zinc-blende AlAs, at 4 GPa by GW (G0W0@LDA) -> calculated smallest direct gap 2.783 eV; vs observed: AlAs (zincblende, F-43m) at ambient pressure: smallest direct gap = 3.0 eV
4H-SiC, started as P63mc by DFT (LDA) -> calculated smallest direct gap 3.383 eV; vs observed: SiC (3C, F-43m): smallest direct gap = 6.0 eV (298 K)
ZrO2 [Pca21] by r2SCANh -> calculated smallest direct gap 5.377 eV; vs observed: ZrO2 (monoclinic, P21/c): smallest direct gap = 5.3 eV (electron energy loss spectroscopy)
zinc-blende BeS, -1.5% uniaxial strain along [001] by DFT-r2SCAN -> calculated smallest direct gap 6.181 eV
InI [Cmcm], -0.8% uniaxial strain along [010] by rev-vdW-DF2 -> calculated smallest direct gap 1.311 eV
GeSe, isolated sheet, +2% biaxial strain in its plane by HSEsol -> calculated smallest direct gap 1.418 eV
BaFe2HfO6 [R3], +2% biaxial strain in the (10-10) plane by DFT-PBE -> calculated smallest direct gap 0.832 eV
BiAl3O6 [R3] by HSE06@PBE -> calculated smallest direct gap 4.064 eV
Zn3HgSe4 [Pm], -1.5% biaxial strain in the (010) plane by HSE06@PBE -> calculated smallest direct gap 1.613 eV
GePSe3 [C2/m] by HSE06@PBE -> calculated smallest direct gap 1.452 eV
Sc3AlN4 [Pm], +1% uniaxial strain along [100] by DFT-PBE -> calculated smallest direct gap 1.755 eV
TaNb2AsO10 [Pm] by HSE06@PBE -> calculated smallest direct gap 2.361 eV
brucite MgH2O2 by DFT (LDA) -> calculated smallest direct gap 4.674 eV
rock-salt BaS, at 3 GPa by GW (G0W0@LDA) -> calculated smallest direct gap 3.611 eV; vs observed: BaS (NaCl type, Fm-3m) at ambient pressure: smallest direct gap = 3.94 eV (single crystal, 2 K, direct gap at X point)
GeSi5C6 [P3m1], -1.5% biaxial strain in the (0001) plane by HSE06@PBE -> calculated smallest direct gap 4.153 eV
cubic SrTiO3 [Pm-3m] by GW (G0W0@PBEsol) -> calculated smallest direct gap 3.793 eV; vs observed: smallest direct gap = 3.74 eV (photoelectrolysis quantum efficiency)